First-principles data

Q: What does PBEsol give for Sn2Ge5Si (space group I-42m)?
A: The atomic volume is 25.2 Å^3/atom.

Task: estimate the vdW-DF2 result for diamond cubic Si.
Answer: atomic volume 21.8 Å^3/atom
When it is measured, the volume is 20.02 Å³/atom (diffraction).

Task: estimate the r2SCAN result for RuRh2CoAl4 (space group P4mm) (-0.75% biaxial strain in the (001) plane).
Answer: atomic volume 12.7 Å^3/atom

Task: estimate the MACE-MPA-0 (machine-learned potential) result for ZrSiS₄ (space group R3̄m) (remark: doubtful: it relaxed to a cell whose proportions differ from the given one's by over 8%).
Answer: atomic volume 18.2 Å^3/atom

Task: estimate the SevenNet-l3i5+D3(BJ) (machine-learned potential) result for WMoS4 (space group P-6m2) (+2% biaxial strain in the (0001) plane).
Answer: atomic volume 18.0 Å^3/atom

Task: estimate the r2SCAN result for cubic perovskite SrTaO₃.
Answer: atomic volume 13.2 Å^3/atom

Q: What does MACE-MPA-0 (machine-learned potential) give for InAgTe₂ (space group P4̄2₁m) ((100) in-plane biaxial strain of +3%)?
A: The atomic volume is 30.4 Å^3/atom.
Experimentally, unstrained InAgTe2 (I-42d) has a volume of 33.02 Å³/atom (diffraction).

Task: estimate the r2SCAN result for K₂SeBr₆ (space group Fm3̄m).
Answer: atomic volume 32.0 Å^3/atom
Experiment gives it a volume of 30.91 Å³/atom (diffraction).